- LaNiSb2 (space group P4/nmm), +0.5% biaxial strain in the (110) plane: DFT (r2SCAN) density of states N(E) averaged over approximately EF ± 0.2 eV 0.628 states/eV per atom, energy difference ΔE with respect to the unstrained lattice 0.461 meV/atom, mean in-plane normal stress in the tension-positive convention 0.586 GPa
- Hg5ZnSe2Te4 (space group P3m1): vdW-DF-C09 E_form -0.1 eV/atom
- BeCu2Br4 (space group I-42m): GFN1-xTB (tight binding) K0 26 GPa
- Fr3CsPt2H4 (space group Amm2), (100) biaxial strain, ε = +3%: DFT (PBEsol) energy difference ΔE with respect to the unstrained lattice 4.587 meV/atom, mean in-plane normal stress in the tension-positive convention 0.869 GPa
- In2AlAs2Bi (space group Imm2): BEEF-vdW V/N 31 Å³/atom
- Ga2BAs3 (space group I-4m2), +3% biaxial strain parallel to (001), zero out-of-plane strain: DFT (PBEsol) energy difference ΔE with respect to the unstrained lattice 18.79 meV/atom, mean in-plane normal stress in the tension-positive convention 5.109 GPa
- spinel nickel orthogermanate, at a pressure of 4 GPa: HSE12s lowest optical-branch frequency at the BZ center (negative for an imaginary mode) 174.9 cm⁻¹
- ordered In0.25Ga0.25Al0.5N (space group C2/m), at a pressure of 4 GPa: hybrid DFT (HSE06) lattice constant a 9.929 Å, lattice constant b 2.976 Å, unit cell dimension c 5.188 Å, theoretical density 6.478 g/cm3, mean NN distance 2.042 Å, shortest N–neighbor distance in the first coordination shell 1.999 Å
- MoRuNi2 (space group I-4m2): hybrid DFT (HSE06) (remark: without LO-TO splitting) highest Γ-point phonon frequency 241 cm⁻¹
- NbCoNiAl (space group F-43m), at a pressure of 6 GPa: DFT (PBEsol) density of states N(E) averaged over approximately EF ± 0.2 eV 1.012 states/eV per atom, avg. Fermi velocity vF 2.089 10⁵ m/s, spin polarisation in the vicinity of the Fermi level -18.36 %, max. atomic spin moment ms 0.424 μ_B
- ordered PbSe0.5S0.25Te0.25 (space group Cm), +2% [001] uniaxial strain: hybrid DFT (HSE06) computed minimum direct band gap 1.018 eV
- Rh4AgLi (space group Pmmm): hybrid DFT (HSE06) (remark: without LO-TO splitting) highest Γ-point phonon frequency 541 cm⁻¹
- Mg2SiO4 (dimagnesium silicate) (space group P-3m1), (0001) biaxial strain, ε = +0.5%: DSH computed electronic band gap 8.8 eV; vs experiment: unstrained Mg2SiO4 (forsterite, Pnma): band gap 8.8 eV
- CdTe (cadmium(II) telluride): DFT (LDA) (remark: without LO-TO splitting) highest Γ-point phonon frequency 154 cm⁻¹; vs experiment: highest zone-centre phonon 141 cm⁻¹ (Raman scattering)
- LiMoOsAl (space group F-43m), +2.4% biaxial strain in the (001) plane, other dimensions held: MS0 density of states N(E) averaged over approximately EF ± 0.2 eV 0.105 states/eV per atom, energy difference ΔE with respect to the unstrained lattice 20.21 meV/atom, mean in-plane normal stress in the tension-positive convention 9.559 GPa
- 4H-stannic sulfide: CHGNet 0.3.0+D3(BJ) (machine-learned potential) V/N 22 Å³/atom
- GaSe (space group Pnnm): DFT (r2SCAN) lowest optical-branch frequency at the BZ center (negative for an imaginary mode) 53.08 cm⁻¹, average κL at 300 K 6.510 W/(m·K), average lattice thermal conductivity of the isotopically pure crystal at 300 K 6.633 W/(m·K); vs experiment: GaSe (phase not stated): thermal conductivity 9 W/(m K) (in the basal plane)
- ZnSiN2 (zinc silicon nitride) (space group R3m), +6.75% shear, axes [1-100] and [0001]: DFT (PBEsol) energy difference ΔE with respect to the unstrained lattice 11.05 meV/atom, shear stress component 4.963 GPa
- Sn2PtSSe5 (space group P3m1), at a pressure of 2 GPa: B3LYP computed minimum direct band gap 1.947 eV
- NbWGe2Si2 (space group P4mm): HSE03+SOC density of states N(E) averaged over approximately EF ± 0.2 eV 0.211 states/eV per atom
- ZnRu2B2 (space group P4/mbm): MACE-MPA-0 (machine-learned potential) (remark: doubtful: the cell is unstable against strain in DFT) Hill shear modulus 106.9 GPa, modulus of elasticity (Hill average) 286.7 GPa, C11 387.1 GPa, C12 233.1 GPa, C13 244.2 GPa, C33 524.1 GPa
- TaNb2 (space group Cmmm): DFT (PBEsol) Debye temperature ΘD from the average sound velocity 259.9 K
- Mg4RhAg (space group P4/mmm): MACE-MPA-0 (machine-learned potential) (remark: without LO-TO splitting) highest Γ-point phonon frequency 312 cm⁻¹
- MgCdZnO3 (space group P3m1): PET-MAD-S 1.6 (machine-learned potential) lowest optical-branch frequency at the BZ center (negative for an imaginary mode) 52.44 cm⁻¹, average κL at 300 K 18.05 W/(m·K), lattice contribution to the thermal conductivity normal to the c axis at 300 K 22.39 W/(m·K), phonon thermal conductivity along the c-axis at 300 K 9.394 W/(m·K), average lattice thermal conductivity of the isotopically pure crystal at 300 K 19.33 W/(m·K)